DFT results

ramsdellite TiO₂
functional: HSE12
theoretical smallest direct gap: 4.762 eV
experiment: TiO2 (anatase, I41/amd): smallest direct gap 3.98 eV (experiment quoted from earlier work)

trigonal Sn₆Co₅Au (space group P3̄m1, no. 164)
functional: DFT-LDA
magnetic moment: 0.00 μB per atom

orthorhombic IrFeN₄ (space group P2₁2₁2, no. 18)
functional: PET-OMat-S (machine-learned potential)
formation enthalpy: 0.23 eV atom⁻¹

hexagonal VLa₃Sb₅ (space group P6₃/mcm, no. 193)
functional: EV93
magnetic moment: 0.18 μB per atom

orthorhombic In₂La₂ZnMg (space group Cmme, no. 67)
functional: PET-OMat-S (machine-learned potential)
transverse sound velocity vt of the polycrystalline aggregate: 1.685 km/s
elastic Debye temperature θD: 185.2 K

AuBiO2 (space group C2/m)
functional: DFT-LDA
remark: doubtful: it includes the strain energy of another functional's geometry
formation enthalpy: -0.90 eV atom⁻¹

monoclinic Cd₆S₂SeTe₃ (space group Cm, no. 8)
functional: HSEsol
theoretical VBM–CBM gap: 1.12 eV

rhombohedral Pb₂AuPt (space group R3̄m, no. 166)
functional: HSE
theoretical VBM–CBM gap: 0.00 eV

tetragonal AgCuAs₂N₄ (space group I4̄, no. 82)
functional: AM05
D(E) averaged from about 0.2 eV below to about 0.2 eV above EF: 0.273 states/eV per atom

Pt5Cu7 (space group Cmmm)
functional: r²SCAN
D(E) averaged from about 0.4 eV below to about 0.4 eV above EF: 0.597 states/eV per atom
isotropic shear modulus μ (Hill approximation): 54.12 GPa
modulus of elasticity (Hill average): 149.1 GPa
ν (Hill average): 0.378
vL (polycrystal): 4.316 km/s
transverse sound velocity vt of the polycrystalline aggregate: 1.913 km/s

LaZnSi2 (space group P21/m)
functional: HSE
D(E) averaged from about 0.2 eV below to about 0.2 eV above EF: 0.262 states/eV per atom

SnGaSiN3 (space group Cc)
functional: MACE-MPA-0 (machine-learned potential)
lowest Γ-point phonon frequency excluding acoustic modes (imaginary reported as negative): 77.02 1/cm

tetragonal Ga₃AgFe₂ (space group P4/mmm, no. 123)
functional: GGA-PBEsol
mean atomic volume: 13.1 Å³/atom

tetragonal Cu₂ZnMnTe₄ (space group P4̄2m, no. 111)
functional: PET-OMat-S (machine-learned potential)
remark: not the ground state
mean atomic volume: 26.9 Å³/atom

orthorhombic W₃V₂Nb₃ (space group Immm, no. 71)
functional: HSE
theoretical VBM–CBM gap: 0.00 eV

trigonal AlIn₅Sb₃As₃ (space group P3m1, no. 156), in the unit cell of Ga₅AlSb₃As₃
functional: MACE-MPA-0 (machine-learned potential)
isotropic shear modulus μ (Hill approximation): 14.81 GPa
modulus of elasticity (Hill average): 42.31 GPa
C11: 128.1 GPa
C12: 87.80 GPa
C13: 79.15 GPa
C33: 131.0 GPa

tetragonal AlTlCu₂Se₄ (space group I4̄2m, no. 121)
functional: SevenNet-0 (machine-learned potential)
isotropic shear modulus μ (Hill approximation): 14.61 GPa
modulus of elasticity (Hill average): 40.11 GPa
C11: 63.99 GPa
C12: 47.93 GPa
C13: 46.22 GPa
C33: 62.60 GPa

rhombohedral Ni₂CoY (space group R3m, no. 160)
functional: GGA-PBE
magnetic moment: 0.07 μB per atom

trigonal Ni₂Fe (space group P3̄m1, no. 164)
functional: GGA-PBEsol
remark: without LO-TO splitting
highest phonon wavenumber at q = 0 (without LO–TO splitting): 298 1/cm

TiPt2Al (space group P4/mmm), on the lattice of TiCu2Al
functional: HSE12
theoretical VBM–CBM gap: 0.00 eV

BaBF5 (space group Pmn21), +1% biaxial strain in the (001) plane
functional: r²SCAN
CBM effective mass: 0.59 mₑ

tetragonal SnCa₆SiO₂ (space group P4/mmm, no. 123), P4/mmm chemical order, 33% hetero-pairs
functional: vdW-DF-C09
remark: doubtful: it includes the strain energy of another functional's geometry
energy relative to the ordered Fm3̄m structure: -3.649 meV per atom

trigonal Zn₃Hg₄MgS₈ (space group P3m1, no. 156)
functional: HSE
formation enthalpy: -0.62 eV atom⁻¹

triclinic SnSiGeO₆ (space group P1, no. 1), (010) in-plane biaxial strain of +0.8%
functional: HSE06@PBE
theoretical smallest direct gap: 4.992 eV